Fe2CoNi in P2/m
functional: LDA (VWN)
calculated band gap: 0.00 eV

rhombohedral SnSi6C7 in R3m
functional: PET-OMat-S (machine-learned potential)
volume: 11.3 Å³ per atom

cubic cesium hexachlororuthenate(IV) in Fm-3m, +1.5% uniaxial strain along [001]
functional: GGA-PBE
magnetic moment: 0.22 μB per atom

Mg4ZrSnO8 in F-43m
functional: GGA-PBEsol
lowest optical phonon at the zone centre (negative if imaginary): 150.1 cm⁻¹
mean electronic relative permittivity: 3.764
long-wavelength refractive index (mean over directions): 1.940
birefringence (extraordinary less ordinary index): 0.000

WMoS4, ultrathin sheet
functional: DFT-LDA
remark: without LO-TO splitting
highest zone-center phonon: 465 cm⁻¹

CuAu-ordered Ga2PAs
functional: DFT-LDA
volume: 21.2 Å³ per atom

orthorhombic TaNbN2 in Pmm2, +3% biaxial strain in the (001) plane
functional: DFT-LDA
density of states within about 0.2 eV of the Fermi level: 0.055 states/eV per atom

indium nitride, +3% biaxial strain in the (0001) plane
functional: GGA-PBE
energy relative to the unstrained cell: 19.39 meV/atom
mean in-plane stress, positive in tension: 6.418 GPa

C14 Laves phase NbFe2 in P63/mmc, +2% biaxial strain in the (0001) plane
functional: r²SCAN
density of states within about 0.4 eV of the Fermi level: 0.944 states/eV per atom
spin polarisation near the Fermi level: 27.26 %
largest spin moment on one atom: 2.491 μB

monoclinic CoSn2As2O10 in P2_1/c
functional: r²SCAN
magnetic moment: 0.20 μB per atom

nickel, spins alternating (001) planes
functional: WC
remark: doubtful
density of states within about 0.4 eV of the Fermi level: 2.107 states/eV per atom

monoclinic PbSi5C2Ge4 in Cm
functional: r²SCAN
density of states within about 0.4 eV of the Fermi level: 0.049 states/eV per atom

hexagonal Dy3CoGaS7 in P6_3
functional: GGA-PBE
lattice constant a: 9.520 Å
lattice constant c: 6.172 Å
experiment: a = 9.531 Å (powder XRD)

rhombohedral cadmium chloride in R-3m
functional: PBEsol+D3(BJ)
lowest optical phonon at the zone centre (negative if imaginary): 136.9 cm⁻¹

TiRu in Pm-3m, on the lattice of HfRu
functional: optB88-vdW
density of states within about 0.2 eV of the Fermi level: 0.303 states/eV per atom
mean Fermi velocity: 5.757 10⁵ m/s
shear modulus (Hill average): 63.53 GPa
Young's modulus (Hill average): 158.2 GPa
elastic constant C11: 241.2 GPa
elastic constant C12: 34.51 GPa

hexagonal Li5AgTe3 in P-62m
functional: PET-OMAD-S (machine-learned potential)
volume: 24.3 Å³ per atom

orthorhombic VGeSi in Fdd2, +1.5% uniaxial strain along [100], other dimensions held
functional: SCAN
calculated band gap: 0.00 eV

tetragonal Li4PbSe2I2 in P4/mmm, +1.2% uniaxial strain along [100]
functional: GGA-PBE
volume: 28.4 Å³ per atom

orthorhombic CoTiCu2 in Pmmm
functional: MS2
magnetic moment: 0.19 μB per atom

hexagonal CaCu5 in P6/mmm
functional: r²SCAN
elastic constant C33: 197.5 GPa
elastic constant C44: 50.60 GPa
Poisson's ratio (Hill average): 0.311
longitudinal speed of sound in a polycrystal: 4.939 km/s
transverse speed of sound in a polycrystal: 2.588 km/s
elastic Debye temperature: 351.5 K

Cd2Bi in P6/mmm, on the lattice of In2Bi
functional: DFT-LDA
remark: doubtful
mean Fermi velocity: 8.249 10⁵ m/s

B8 FeO in P63/mmc, +4.5% uniaxial strain along [11-20], other dimensions held
functional: GGA-PBEsol
density of states within about 0.2 eV of the Fermi level: 0.847 states/eV per atom
mean Fermi velocity: 1.851 10⁵ m/s
largest spin moment on one atom: 3.387 μB
experiment: FeO (Fm-3m): ordered moment 4.03 μB (for Fe, for the composition Fe₀.₉₉O, at 8 K, by neutron diffraction, on a powder)

AlInGa6P2As6 in Cm, +1.5% shear strain between [100] and [010]
functional: RPBE
calculated smallest direct gap: 0.850 eV

orthorhombic Y2AlN3 in Immm
functional: HSE
calculated band gap: 1.63 eV

monoclinic MnFe2CoNi2 in P2/m, +1.6% uniaxial strain along [010]
functional: DFT-LDA
density of states within about 0.2 eV of the Fermi level: 0.777 states/eV per atom
spin polarisation near the Fermi level: -54.10 %
largest spin moment on one atom: 3.397 μB

KTaO3 in Pm-3m
functional: RPBE
calculated band gap: 2.22 eV
experiment: band gap 3.5 eV (powder, diffuse reflectance)

tetragonal CdNiPCl in I-4m2, on the lattice of MgNiPCl
functional: GGA-PBE
density of states within about 0.2 eV of the Fermi level: 0.632 states/eV per atom

hexagonal NbPI in P-6m2
functional: r²SCAN
density of states within about 0.2 eV of the Fermi level: 0.486 states/eV per atom

tetragonal Be12Ta in I4/mmm
functional: GGA-PBE
formation energy: -0.15 eV per atom

WMoSe3Te, ultrathin sheet
functional: HSE06@PBE
calculated band gap: 1.88 eV

orthorhombic Ge2N2O in Cmc2_1
functional: GGA-PBE
calculated smallest direct gap: 3.015 eV

GeSi2N4 in P21/m, -0.5% biaxial strain in the (100) plane
functional: GGA-PBE
lattice constant a: 7.801 Å
lattice constant b: 2.968 Å
lattice constant c: 7.780 Å
density: 3.913 g/cm³
mean distance to the nearest neighbour: 1.754 Å
shortest distance from N to its first shell of neighbours: 1.737 Å